First-principles data

DFT (PBE) run on rhombohedral ordered In0.2Ga0.8Sb in R3m, rhombohedral finished: volume = 31.3 Å³/atom
BLYP run on LuInScAlO6 in R3 finished: volume = 12.3 Å³/atom
MACE-MPA-0 (machine-learned potential) run on monoclinic Cd2Hg3Mg5S8SeTe in Pm, monoclinic finished: volume = 26.4 Å³/atom
DFT (PBEsol) run on monoclinic Cd2Mg3Te10Zn5 in Pm, monoclinic finished: volume = 30.8 Å³/atom
DFT (PBEsol) run on orthorhombic Al3CoRu2 in Cmmm, orthorhombic finished: volume = 12.6 Å³/atom
DFT (PBE) run on SnSiO4 in P21/c finished: volume = 10.2 Å³/atom
PET-OMat-S (machine-learned potential) run on rutile O2Ti finished: volume = 10.7 Å³/atom [experiment: volume = 10.41 Å³/atom (diffraction)]
PET-OMat-S (machine-learned potential) run on monoclinic Au4Pd in C2/m, monoclinic finished: volume = 17.4 Å³/atom